Computed values

monoclinic ordered Sc0.5In0.5N (C2/m, No. 12) by PET-MAD-S 1.6 (machine-learned potential) => Hill shear modulus 118.5 GPa, aggregate Young's modulus Y (VRH) 295.2 GPa
monoclinic CGe3 (C2/m, No. 12) by PET-MAD-S 1.6 (machine-learned potential) => Hill shear modulus 22.97 GPa, aggregate Young's modulus Y (VRH) 61.91 GPa
w-AlN by DFT-r2SCAN => Hill shear modulus 134.4 GPa, aggregate Young's modulus Y (VRH) 332.8 GPa, C11 412.1 GPa, C12 139.6 GPa, C13 104.1 GPa; vs measured: shear modulus = 130 GPa (polycrystal, ultrasonic), Young's modulus = 320 GPa (ceramic, hot isostatically pressed), C11 = 410 GPa (wurtzite, 300 K), C12 = 149 GPa (wurtzite, 298 K), C13 = 98.9 GPa (single crystal, 300 K)
B2 NiAl (Pm-3m), on the lattice of RuAl by SevenNet-0 (machine-learned potential) => Hill shear modulus 15.55 GPa, aggregate Young's modulus Y (VRH) 44.05 GPa, C11 91.28 GPa, C12 86.15 GPa, C44 40.36 GPa, ν_VRH 0.416; vs measured: NiAl (Pm-3m): Young's modulus = 184 GPa (single crystal, aggregate average of measured single-crystal constants); unstrained NiAl (B2, Pm-3m): C12 = 143.2 GPa, C44 = 112 GPa (single crystal, 298 K); unstrained NiAl (Pm-3m): shear modulus = 76 GPa, C11 = 204.6 GPa (single crystal), Poisson's ratio = 0.307
hexagonal InN (P63/mmc, No. 194) by DFT-r2SCAN => Hill shear modulus 47.77 GPa, aggregate Young's modulus Y (VRH) 131.2 GPa, energy relative to wurtzite 354.9 meV/atom, ν_VRH 0.373
monoclinic CoO2Zn (Cm, No. 8) by rigid-ion Morse (force field) => Hill shear modulus 36.21 GPa, aggregate Young's modulus Y (VRH) 99.58 GPa
rocksalt GaN by WC => Hill shear modulus 152.1 GPa, aggregate Young's modulus Y (VRH) 373.6 GPa, C11 351.8 GPa, C12 167.4 GPa, C44 212.8 GPa; vs measured: GaN (P63mc): Young's modulus = 290 GPa; GaN (hexagonal, P63mc): shear modulus = 121 GPa (Voigt average of measured single-crystal stiffnesses)
magnesiochromite (Cr2MgO4), lattice fixed to that of MgTi2O4 by CHGNet 0.3.0 (machine-learned potential) => Hill shear modulus 45.07 GPa, aggregate Young's modulus Y (VRH) 121.2 GPa, C11 176.4 GPa, C12 106.7 GPa, C44 53.55 GPa, ν_VRH 0.344
SrAg2Ga (R-3m) by PET-OMat-S (machine-learned potential) => Hill shear modulus 16.59 GPa, aggregate Young's modulus Y (VRH) 43.94 GPa, C11 87.13 GPa, C12 43.59 GPa, C13 18.79 GPa, C33 56.20 GPa
tetragonal ordered Ge0.25Si0.75 (P-4m2, No. 115) by DFT (LDA) => Hill shear modulus 60.80 GPa, aggregate Young's modulus Y (VRH) 149.0 GPa, C11 179.7 GPa, C12 32.18 GPa, C13 59.94 GPa
tetragonal Co2MnNi2Pt2Ru (P4/mmm, No. 123) by MACE-MPA-0 (machine-learned potential) => Hill shear modulus 101.3 GPa, aggregate Young's modulus Y (VRH) 261.7 GPa, C11 313.5 GPa, C12 170.2 GPa, C13 162.8 GPa, C33 275.7 GPa
orthorhombic O4SiTi (Cmmm, No. 65) by DFT (LDA) => Hill shear modulus 153.1 GPa, aggregate Young's modulus Y (VRH) 387.8 GPa, ν_VRH 0.267, v_L (polycrystal) 10.54 km/s, transverse sound velocity v_t of the polycrystalline aggregate 5.947 km/s